{"formula": "Sn₃PbS₄", "sg": "Cmmm, no. 65", "xc": "optB88-vdW", "volume [Å³ per atom]": 26.1}
{"formula": "ZrLiSe₂", "sg": "P3̄m1, no. 164", "case": "ε_[0001] = -0.75%, uniaxial", "xc": "MACE-MPA-0 (machine-learned potential)", "volume [Å³ per atom]": 20.2}
{"formula": "Zn₃STe₂", "sg": "Cmc2₁, no. 36", "xc": "r2SCAN", "volume [Å³ per atom]": 25.2}
{"formula": "ScInO3", "sg": "P63/mmc", "xc": "MACE-MPA-0 (machine-learned potential)", "volume [Å³ per atom]": 13.4}
{"formula": "AlB₄N₅", "sg": "I4̄m2, no. 119", "xc": "TM", "volume [Å³ per atom]": 6.7}
{"formula": "K₂Rb₂OBr₂", "sg": "I4/mmm, no. 139", "xc": "HSE06", "volume [Å³ per atom]": 34.0}
{"formula": "InY₃O", "sg": "Pm3̄m, no. 221", "xc": "MACE-MPA-0 (machine-learned potential)", "volume [Å³ per atom]": 22.4}
{"formula": "FeMnCa₄N₄", "sg": "Cm, no. 8", "xc": "PBEsol", "remark": "not the ground state", "volume [Å³ per atom]": 14.8}
{"formula": "LaAcNa₂Se₄", "sg": "P2/m, no. 10", "xc": "r2SCAN", "volume [Å³ per atom]": 29.6}
{"formula": "Rb₄HClBr₂", "sg": "P2/m, no. 10", "case": "ε_[001] = -3%, uniaxial", "xc": "HSE06", "volume [Å³ per atom]": 37.3}
{"formula": "CaO₃", "sg": "Aea2, no. 41", "xc": "HSE06", "volume [Å³ per atom]": 12.3}
{"formula": "AlTi₂N", "sg": "P6₃/mmc, no. 194", "case": "biaxially strained by -1% in the (0001) plane", "xc": "r2SCAN", "volume [Å³ per atom]": 12.9}
{"formula": "Ni₂Ti", "sg": "Fd3̄m, no. 227", "case": "ε_[001] = +1.6%, uniaxial", "xc": "EAM (force field)", "volume [Å³ per atom]": 12.9}
{"formula": "Zr₄AsC₂S", "sg": "P6̄m2, no. 187", "xc": "revTPSS", "volume [Å³ per atom]": 15.8}
{"formula": "AlGaIn₂Sb₄", "sg": "Pm, no. 6", "xc": "PBEsol", "volume [Å³ per atom]": 31.7}
{"formula": "BaLaRh2Ge2", "sg": "P4mm", "xc": "r2SCAN", "volume [Å³ per atom]": 24.4}
{"formula": "gallium oxide (Ga₂O₃)", "sg": "Pbcn, no. 60", "case": "ε_[001] = -2%, uniaxial", "xc": "PBEsol", "volume [Å³ per atom]": 9.4, "measured": "unstrained Ga2O3 (C2/m): volume = 10.44 Å³/atom (273 K, diffraction)"}
{"formula": "palladium monosilicide (PdSi)", "sg": "P4/nmm, no. 129", "xc": "HSEsol+SOC", "volume [Å³ per atom]": 13.8, "measured": "PdSi (Pnma): volume = 14.65 Å³/atom (diffraction)"}
{"formula": "AlScN₂", "sg": "R3m, no. 160", "case": "pressure: 12 GPa", "xc": "PBEsol", "volume [Å³ per atom]": 11.6}
{"formula": "MgZr2N", "sg": "C2/m", "xc": "PBEsol", "volume [Å³ per atom]": 17.6}
{"formula": "HfZr₂C₂N", "sg": "P3̄m1, no. 164", "xc": "PBEsol", "volume [Å³ per atom]": 12.3}
{"formula": "InCuGeS₄", "sg": "I4̄, no. 82", "case": "biaxially strained by +3% in the (100) plane", "xc": "SevenNet-l3i5 (machine-learned potential)", "volume [Å³ per atom]": 23.6}
{"formula": "GaInP₂", "sg": "P4̄m2, no. 115", "case": "(3,3) superlattice", "xc": "PET-OMAD-S (machine-learned potential)", "volume [Å³ per atom]": 22.7}
{"formula": "Al₂CuTi", "sg": "P4/mmm, no. 123", "xc": "PET-OMAD-S (machine-learned potential)", "volume [Å³ per atom]": 14.3}
{"formula": "Pd₃NiNb₄Ta₄", "sg": "I4mm, no. 107", "xc": "AM05", "volume [Å³ per atom]": 16.2}
{"formula": "In₂Mg₃O₆", "sg": "R3m, no. 160", "xc": "r2SCAN+D3(BJ)-ATM", "volume [Å³ per atom]": 12.7}
{"formula": "CsO₄Br", "sg": "F4̄3m, no. 216", "xc": "r2SCAN", "volume [Å³ per atom]": 22.4, "measured": "CsO4Br (I41/amd): volume = 20.42 Å³/atom (diffraction)"}
{"formula": "Ti3CuAl2", "sg": "P4/mmm", "xc": "HSE12", "volume [Å³ per atom]": 15.4}
{"formula": "TlY₂CsSe₄", "sg": "P6̄m2, no. 187", "case": "ε_[0001] = -0.5%, uniaxial", "xc": "PET-MAD-S 1.6 (machine-learned potential)", "volume [Å³ per atom]": 30.8}
{"formula": "In3BNSb3", "sg": "R3m", "xc": "AM05", "volume [Å³ per atom]": 25.4}
{"formula": "Mg2ZnO3", "sg": "Immm", "xc": "PBEsol", "volume [Å³ per atom]": 9.5}
{"formula": "YAlCl6", "sg": "C2", "xc": "r2SCAN+D3(BJ)-ATM+SOC", "volume [Å³ per atom]": 26.3}